Simulation summary

## ordered Cd₀.₅Zn₀.₅Te (P4̄m2)
GGA-PBE results
C33: 56.58 GPa
C44: 23.43 GPa
VRH Poisson's ratio: 0.310
polycrystalline longitudinal elastic wave velocity v_l: 3.419 km/s
transverse sound velocity v_t of the polycrystalline aggregate: 1.792 km/s
θ_D from elastic constants: 186.1 K

## WSe₂, two-dimensional structure
PBEsol+SOC results
electron affinity: 3.69 eV

## MgZn₂O₃ (P3m1)
DFT-LDA results
frequency of the lowest Γ-point optical mode (negative values denote imaginary frequencies): 84.64 cm⁻¹
mean clamped-ion dielectric constant: 4.151

## cubic PbTiO₃
LAK results
remark: doubtful
m_e*: 0.73 m_e

## Sc₃Al₂BN₆ (P3m1)
PET-OMAD-S (machine-learned potential) results
frequency of the lowest Γ-point optical mode (negative values denote imaginary frequencies): -152.4 cm⁻¹

## Ge₂SiN₄ (Cc)
SCAN results
calculated minimum direct band gap: 3.181 eV

## CrMn₃Ge₄ (R3), uniaxial [0001] strain of -3.6%
GGA-PBE results
average transverse strain: 1.208 %

## TiMo (Pm3̄m)
GGA-PBE results
D(E) averaged from about 0.2 eV below to about 0.2 eV above E_F: 1.783 states/eV per atom
mean carrier speed at the Fermi energy: 4.082 10⁵ m/s
intraband plasma frequency ω_p (isotropic average): 8.314 eV
mean ρ_0 × λ over crystal directions: 3.721 10⁻¹⁶ Ω m²

## MgAl (P2/m)
GGA-PBEsol results
cell volume per atom: 19.3 Å³ per atom

## Y₃TiO₆ (P6̄2m)
HSEsol results
calculated E_g: 0.00 eV

## HfMoCN (Pm), +1% biaxial strain in the (001) plane
GGA-PBEsol results
D(E) averaged from about 0.4 eV below to about 0.4 eV above E_F: 0.351 states/eV per atom
E(ε) − E(0): 3.492 meV atom⁻¹
average in-plane stress (tensile positive): 4.821 GPa

## ordered InP₀.₂₅As₀.₅Sb₀.₂₅ (Pmm2), under biaxial strain of -2.4% in the (001) plane
GGA-PBEsol results
E(ε) − E(0): 7.930 meV atom⁻¹
average in-plane stress (tensile positive): -1.867 GPa

## NbTa3O8 (P4/mmm)
MACE-MPA-0 (machine-learned potential) results
polycrystalline shear modulus in the Voigt-Reuss-Hill approximation: 62.09 GPa
VRH Young's modulus: 174.3 GPa
C11: 382.9 GPa
C12: 324.2 GPa
C13: 202.2 GPa
C33: 489.7 GPa

## AuCu₃ (P6̄m2)
GGA-PBEsol results
D(E) averaged from about 0.2 eV below to about 0.2 eV above E_F: 0.321 states/eV per atom
mean carrier speed at the Fermi energy: 10.23 10⁵ m/s

## Sn₂WTeS₈ (Pmm2)
GGA-PBEsol results
remark: doubtful: the cells may differ in a second way, such as a distortion that only some of them made, so their differences needn't come from the stated change
mass per unit volume: 4.978 g cm⁻³
mean NN distance: 2.374 Å
cell length a: 3.301 Å
b: 9.455 Å
c lattice constant: 8.605 Å
average distance from the Te site to its 6 nearest neighbors: 2.667 Å

## CdPb2Te3 (C2)
GGA-PBEsol results
cell volume per atom: 32.7 Å³ per atom

## Ga₂Al₂SnO₈ (C2/m), under biaxial strain of +1% in the (100) plane
r²SCAN results
calculated minimum direct band gap: 3.610 eV

## zinc-blende BP
HSE results
calculated E_g: 2.15 eV
measured: band gap = 2.0 eV (zinc blende)

## CoCu₂Al₃ (P4/mmm)
PET-OMat-S (machine-learned potential) results
bulk modulus B: 134 GPa

## ordered In₀.₅Ga₀.₅S (R3m), under biaxial strain of -2% in the (0001) plane
MACE-MPA-0+D3(BJ) (machine-learned potential) results
remark: without LO-TO splitting
highest phonon wavenumber at q = 0 (without LO–TO splitting): 336 cm⁻¹

## chalcopyrite LiGaSe₂
GGA-PBEsol results
cell volume per atom: 23.0 Å³ per atom
measured: LiGaSe2 (Pna21): volume = 22.98 Å³/atom (diffraction)

## GeBiSbTe₄, two-dimensional structure
PW91 results
electron affinity: 4.24 eV

## B3 MgO
PET-OMat-S (machine-learned potential) results
cell volume per atom: 12.3 Å³ per atom
measured: MgO (Fm-3m): volume = 9.35 Å³/atom (300 K, diffraction)

## Cu₂ZrN₂ (P3̄m1)
GGA-PBE results
calculated E_g: 0.00 eV

## TaVO₅ (Pmn2₁), (010)-plane biaxial strain: +1.6%, cell clamped out of plane
WC results
E(ε) − E(0): 8.499 meV atom⁻¹
average in-plane stress (tensile positive): 6.249 GPa

## CoTa2O6 (C2/m), -2.4% biaxial strain in the (001) plane
CHGNet 0.3.0 (machine-learned potential) results
cell volume per atom: 12.3 Å³ per atom
measured: unstrained CoTa2O6 (P42/mnm): volume = 11.43 Å³/atom (diffraction)

## Ag₂PbSnSe₄ (I4̄), +3.38% [110]/[001] shear strain
GGA-PBE results
E(ε) − E(0): 0.049 meV atom⁻¹
σ_shear: 0.021 GPa

## CsRbLi₄I₆ (C2/m)
GGA-PBE results
cell length a: 7.924 Å
b: 14.75 Å
c lattice constant: 7.922 Å
mass per unit volume: 3.729 g cm⁻³
mean NN distance: 3.002 Å
conventional-cell β: 104.3 deg

## W2SSe3 (C2/m), +3% biaxial strain in the (100) plane
GFN1-xTB (tight binding) results
E(ε) − E(0): 20.48 meV atom⁻¹
average in-plane stress (tensile positive): 5.681 GPa

## ordered Ga₀.₅In₁.₅O₃ (Cm)
GGA-PBE results
ΔH_f: -1.54 eV per atom

## BaCoSO (Cmcm), under biaxial strain of -1% in the (100) plane
PET-OMat-S (machine-learned potential) results
E(ε) − E(0): 1.440 meV atom⁻¹
average in-plane stress (tensile positive): -1.211 GPa

## HfSe₂ (P6₃/mmc)
rSCAN results
remark: doubtful: it includes the strain energy of another functional's geometry
E − E_1T: 200.6 meV atom⁻¹